DFT results

MS-B86bl predicts that wurtzite cadmium monosulfide (+4.5% shear strain between [0001] and [11-20]) has an energy relative to the unstrained cell of 2.449 meV/atom and a shear stress of 0.667 GPa.

HSE06+D3 predicts that C₁₄H₆Mn₂O₆ (No. 2) (at 3 GPa) has a lattice constant a of 6.331 Å, a lattice constant b of 6.451 Å, a lattice constant c of 7.960 Å, a density of 2.186 g/cm³, a mean distance to the nearest neighbour of 1.181 Å and a shortest distance from H to its first shell of neighbours of 1.072 Å. Measurements on C14H6Mn2O6 (P-1) find a = 6.764, b = 6.99, c = 8.232 Å (single crystal, 150 K, single-crystal X-ray diffraction, on the paper's own axes).

Hartree-Fock gives ordered Cd₀.₅Hg₀.₅Se₀.₇₅S₀.₂₅ (No. 6) an onset of strong absorption (10 per μm) of 7.002 eV, a reflectance at 589 nm of 10.94 %, a refractive index at 589 nm of 1.988, an extinction coefficient at 589 nm of 0.000, a refractive index at 193 nm of 2.402 and an extinction coefficient at 193 nm of 0.000.

DFT (r2SCAN) predicts that PbY₃C (No. 221) (-0.8% biaxial strain in the (110) plane) has a volume of 23 Å³/atom.

rVV10 gives AlN (Fm-3m) (+0.75% uniaxial strain along [001]) a hole mass (harmonic mean over directions) of 0.669 m_e, an energy relative to the unstrained cell of 0.417 meV/atom and a uniaxial stress, positive in tension of 2.124 GPa.

DFT (r2SCAN) predicts that Ta4Ir (I4/m) has a volume of 17 Å³/atom.

PBEsol+D3(BJ) predicts that C₄H₅I₃O₃ (No. 2) (at 6 GPa) has an electron effective mass of 0.79 m_e.

BEEF-vdW predicts that Ir₃Nb (No. 194) has a theoretical band gap of 0.0 eV.